Simulation summary

CsCl-type thallium bromide, geometry: r2SCAN-rVV10 by r2SCAN+rVV10 with independent particles and G0W0's gap => optical permittivity ε_opt 5.22; vs measured: electronic permittivity = 5.4 (table mostly at 300 K)
scheelite-type strontium molybdate by HSE06 => atomic volume 14.8 Å³/atom; vs measured: volume = 14.59 Å³/atom (diffraction)